DFT-r2SCAN predicts that Ca2Pd3CuGe4 in P-4m2 (remark: metallic, and in good metals electrons carry most of the heat) has a B/G of 3.80, a speed of longitudinal sound waves of 4.39 km s⁻¹, a transverse acoustic velocity of 1.94 km s⁻¹, an average sound speed v_avg of 2.19 km s⁻¹, a ΘD of 246 K and a minimum lattice thermal conductivity of 0.66 W m⁻¹ K⁻¹.

DFT-r2SCAN predicts that ScMg2Zr2 in I4/mmm (remark: metallic, and in good metals electrons carry most of the heat) has a B/G of 1.85, a speed of longitudinal sound waves of 5.22 km s⁻¹, a transverse acoustic velocity of 2.92 km s⁻¹, an average sound speed v_avg of 3.25 km s⁻¹, a ΘD of 342 K and a minimum lattice thermal conductivity of 0.77 W m⁻¹ K⁻¹.

DFT-r2SCAN predicts that SrNi4As3 in P4/mmm (remark: metallic, and in good metals electrons carry most of the heat) has a B/G of 3.28, a speed of longitudinal sound waves of 4.39 km s⁻¹, a transverse acoustic velocity of 2.04 km s⁻¹, an average sound speed v_avg of 2.30 km s⁻¹, a ΘD of 269 K and a minimum lattice thermal conductivity of 0.72 W m⁻¹ K⁻¹.

DFT-r2SCAN gives BiMgO3 in P2_1/c a B/G of 2.16, a speed of longitudinal sound waves of 5.56 km s⁻¹, a transverse acoustic velocity of 2.98 km s⁻¹, an average sound speed v_avg of 3.32 km s⁻¹, a ΘD of 423 K and a minimum lattice thermal conductivity of 1.2 W m⁻¹ K⁻¹.

DFT-r2SCAN predicts that CuRu2(P2O7)2 in P-1 has a B/G of 1.80, a speed of longitudinal sound waves of 5.77 km s⁻¹, a transverse acoustic velocity of 3.26 km s⁻¹, an average sound speed v_avg of 3.63 km s⁻¹, a ΘD of 471 K and a minimum lattice thermal conductivity of 1.3 W m⁻¹ K⁻¹.

DFT-r2SCAN predicts that Ba4CaF10 in I4/m has a B/G of 2.46, a speed of longitudinal sound waves of 4.62 km s⁻¹, a transverse acoustic velocity of 2.37 km s⁻¹, an average sound speed v_avg of 2.66 km s⁻¹, a ΘD of 299 K and a minimum lattice thermal conductivity of 0.75 W m⁻¹ K⁻¹.

r²SCAN+U predicts that YTiSi2O7 in C2 has a B/G of 2.39, a speed of longitudinal sound waves of 7.96 km s⁻¹, a transverse acoustic velocity of 4.13 km s⁻¹, an average sound speed v_avg of 4.62 km s⁻¹, a ΘD of 603 K and a minimum lattice thermal conductivity of 1.7 W m⁻¹ K⁻¹.

DFT-r2SCAN predicts that Ca3LaAu2 in Pmc21 (remark: metallic, and in good metals electrons carry most of the heat) has a B/G of 2.68, a speed of longitudinal sound waves of 2.93 km s⁻¹, a transverse acoustic velocity of 1.46 km s⁻¹, an average sound speed v_avg of 1.64 km s⁻¹, a ΘD of 157 K and a minimum lattice thermal conductivity of 0.34 W m⁻¹ K⁻¹.

DFT-r2SCAN gives BaScNi4P4 in P4/mmm (remark: metallic, and in good metals electrons carry most of the heat) a B/G of 2.06, a speed of longitudinal sound waves of 5.56 km s⁻¹, a transverse acoustic velocity of 3.02 km s⁻¹, an average sound speed v_avg of 3.37 km s⁻¹, a ΘD of 402 K and a minimum lattice thermal conductivity of 1.0 W m⁻¹ K⁻¹.

DFT-r2SCAN predicts that PdAg4Zn5 in P4/mmm (remark: metallic, and in good metals electrons carry most of the heat) has a B/G of 4.68, a speed of longitudinal sound waves of 3.95 km s⁻¹, a transverse acoustic velocity of 1.61 km s⁻¹, an average sound speed v_avg of 1.83 km s⁻¹, a ΘD of 220 K and a minimum lattice thermal conductivity of 0.65 W m⁻¹ K⁻¹.

DFT-r2SCAN predicts that Mg3HgS4 in Pmn2_1 has a B/G of 3.10, a speed of longitudinal sound waves of 4.88 km s⁻¹, a transverse acoustic velocity of 2.32 km s⁻¹, an average sound speed v_avg of 2.61 km s⁻¹, a ΘD of 271 K and a minimum lattice thermal conductivity of 0.65 W m⁻¹ K⁻¹.

DFT-r2SCAN gives LaYAlSi in Amm2 (remark: metallic, and in good metals electrons carry most of the heat) a B/G of 1.49, a speed of longitudinal sound waves of 5.23 km s⁻¹, a transverse acoustic velocity of 3.11 km s⁻¹, an average sound speed v_avg of 3.44 km s⁻¹, a ΘD of 348 K and a minimum lattice thermal conductivity of 0.73 W m⁻¹ K⁻¹.

r²SCAN+U gives CUBICON-type Na3VP3O9N a B/G of 2.13, a speed of longitudinal sound waves of 5.70 km s⁻¹, a transverse acoustic velocity of 3.06 km s⁻¹, an average sound speed v_avg of 3.42 km s⁻¹, a ΘD of 441 K and a minimum lattice thermal conductivity of 1.2 W m⁻¹ K⁻¹.

DFT-r2SCAN predicts that Y2Co2SiC in Immm (remark: metallic, and in good metals electrons carry most of the heat) has a B/G of 2.43, a speed of longitudinal sound waves of 5.86 km s⁻¹, a transverse acoustic velocity of 3.02 km s⁻¹, an average sound speed v_avg of 3.38 km s⁻¹, a ΘD of 396 K and a minimum lattice thermal conductivity of 1.0 W m⁻¹ K⁻¹.

DFT-r2SCAN predicts that La4O4S3 in Amm2 has a B/G of 2.25, a speed of longitudinal sound waves of 5.03 km s⁻¹, a transverse acoustic velocity of 2.65 km s⁻¹, an average sound speed v_avg of 2.97 km s⁻¹, a ΘD of 325 K and a minimum lattice thermal conductivity of 0.78 W m⁻¹ K⁻¹.

r²SCAN+U+rVV10 gives CaMn5Cl12 in C2/m a B/G of 1.88, a speed of longitudinal sound waves of 3.68 km s⁻¹, a transverse acoustic velocity of 2.05 km s⁻¹, an average sound speed v_avg of 2.29 km s⁻¹, a ΘD of 237 K and a minimum lattice thermal conductivity of 0.53 W m⁻¹ K⁻¹.

r²SCAN+rVV10 gives Sr5SnSe6 in C2/m a B/G of 1.63, a speed of longitudinal sound waves of 4.28 km s⁻¹, a transverse acoustic velocity of 2.49 km s⁻¹, an average sound speed v_avg of 2.76 km s⁻¹, a ΘD of 264 K and a minimum lattice thermal conductivity of 0.53 W m⁻¹ K⁻¹.

r²SCAN+rVV10 gives AcBrCl2 in Pm a B/G of 1.93, a speed of longitudinal sound waves of 3.22 km s⁻¹, a transverse acoustic velocity of 1.78 km s⁻¹, an average sound speed v_avg of 1.99 km s⁻¹, a ΘD of 190 K and a minimum lattice thermal conductivity of 0.39 W m⁻¹ K⁻¹.

r²SCAN+U predicts that Cu5Mn2O10 in P-1 has a B/G of 1.79, a speed of longitudinal sound waves of 4.90 km s⁻¹, a transverse acoustic velocity of 2.77 km s⁻¹, an average sound speed v_avg of 3.08 km s⁻¹, a ΘD of 405 K and a minimum lattice thermal conductivity of 1.1 W m⁻¹ K⁻¹.

DFT-r2SCAN gives Eu2Au6Al3 in R-3c (remark: metallic, and in good metals electrons carry most of the heat) a B/G of 3.20, a speed of longitudinal sound waves of 3.44 km s⁻¹, a transverse acoustic velocity of 1.62 km s⁻¹, an average sound speed v_avg of 1.82 km s⁻¹, a ΘD of 199 K and a minimum lattice thermal conductivity of 0.50 W m⁻¹ K⁻¹.

DFT-r2SCAN predicts that Sr3Au9In2 in Immm (remark: metallic, and in good metals electrons carry most of the heat) has a B/G of 5.13, a speed of longitudinal sound waves of 2.90 km s⁻¹, a transverse acoustic velocity of 1.14 km s⁻¹, an average sound speed v_avg of 1.29 km s⁻¹, a ΘD of 136 K and a minimum lattice thermal conductivity of 0.36 W m⁻¹ K⁻¹.

DFT-r2SCAN predicts that BaFeN2 in C2/c has a B/G of 2.65, a speed of longitudinal sound waves of 4.28 km s⁻¹, a transverse acoustic velocity of 2.15 km s⁻¹, an average sound speed v_avg of 2.41 km s⁻¹, a ΘD of 282 K and a minimum lattice thermal conductivity of 0.74 W m⁻¹ K⁻¹.

DFT-r2SCAN gives YNi3P2 in C2/m (remark: metallic, and in good metals electrons carry most of the heat) a B/G of 1.99, a speed of longitudinal sound waves of 6.47 km s⁻¹, a transverse acoustic velocity of 3.55 km s⁻¹, an average sound speed v_avg of 3.96 km s⁻¹, a ΘD of 497 K and a minimum lattice thermal conductivity of 1.3 W m⁻¹ K⁻¹.

DFT-r2SCAN gives magnesium orthovanadate (Mg3V2O8) in R-3m a B/G of 1.77, a speed of longitudinal sound waves of 7.89 km s⁻¹, a transverse acoustic velocity of 4.48 km s⁻¹, an average sound speed v_avg of 4.98 km s⁻¹, a ΘD of 667 K and a minimum lattice thermal conductivity of 1.9 W m⁻¹ K⁻¹.

DFT-r2SCAN predicts that MgRhPt2 in Cmmm (remark: metallic, and in good metals electrons carry most of the heat) has a B/G of 2.07, a speed of longitudinal sound waves of 4.87 km s⁻¹, a transverse acoustic velocity of 2.64 km s⁻¹, an average sound speed v_avg of 2.95 km s⁻¹, a ΘD of 357 K and a minimum lattice thermal conductivity of 0.94 W m⁻¹ K⁻¹.

r²SCAN+U predicts that Mg14NiMnO16 in Pmmm has a B/G of 1.33, a speed of longitudinal sound waves of 9.29 km s⁻¹, a transverse acoustic velocity of 5.70 km s⁻¹, an average sound speed v_avg of 6.29 km s⁻¹, a ΘD of 887 K and a minimum lattice thermal conductivity of 2.6 W m⁻¹ K⁻¹.

DFT-r2SCAN predicts that ZrTa2Nb6 in C2/m (remark: metallic, and in good metals electrons carry most of the heat) has a B/G of 4.63, a speed of longitudinal sound waves of 4.61 km s⁻¹, a transverse acoustic velocity of 1.89 km s⁻¹, an average sound speed v_avg of 2.14 km s⁻¹, a ΘD of 240 K and a minimum lattice thermal conductivity of 0.67 W m⁻¹ K⁻¹.

DFT-r2SCAN gives europium iron arsenide (EuFe2As2) in I4/mmm (remark: metallic, and in good metals electrons carry most of the heat) a B/G of 1.83, a speed of longitudinal sound waves of 3.86 km s⁻¹, a transverse acoustic velocity of 2.17 km s⁻¹, an average sound speed v_avg of 2.41 km s⁻¹, a ΘD of 269 K and a minimum lattice thermal conductivity of 0.64 W m⁻¹ K⁻¹.

DFT-r2SCAN gives ZnBe3O4 in I-42m a B/G of 1.76, a speed of longitudinal sound waves of 9.30 km s⁻¹, a transverse acoustic velocity of 5.29 km s⁻¹, an average sound speed v_avg of 5.88 km s⁻¹, a ΘD of 878 K and a minimum lattice thermal conductivity of 2.8 W m⁻¹ K⁻¹.

r²SCAN+rVV10 gives LaAuSb2 in I4/mmm (remark: metallic, and in good metals electrons carry most of the heat) a B/G of 2.06, a speed of longitudinal sound waves of 3.65 km s⁻¹, a transverse acoustic velocity of 1.98 km s⁻¹, an average sound speed v_avg of 2.21 km s⁻¹, a ΘD of 222 K and a minimum lattice thermal conductivity of 0.48 W m⁻¹ K⁻¹.

DFT-r2SCAN gives BaPdSi2 in Pmmn (remark: metallic, and in good metals electrons carry most of the heat) a B/G of 2.44, a speed of longitudinal sound waves of 4.32 km s⁻¹, a transverse acoustic velocity of 2.22 km s⁻¹, an average sound speed v_avg of 2.49 km s⁻¹, a ΘD of 261 K and a minimum lattice thermal conductivity of 0.61 W m⁻¹ K⁻¹.

DFT-r2SCAN gives tetragonal copper manganese arsenide in P4/nmm a B/G of 2.40, a speed of longitudinal sound waves of 4.33 km s⁻¹, a transverse acoustic velocity of 2.24 km s⁻¹, an average sound speed v_avg of 2.51 km s⁻¹, a ΘD of 303 K and a minimum lattice thermal conductivity of 0.80 W m⁻¹ K⁻¹. In experiments on MnCuAs (orthorhombic TiNiSi-type, Pnma), the Debye temperature is 274 K (single crystal, calorimetric, low-temperature heat capacity fit).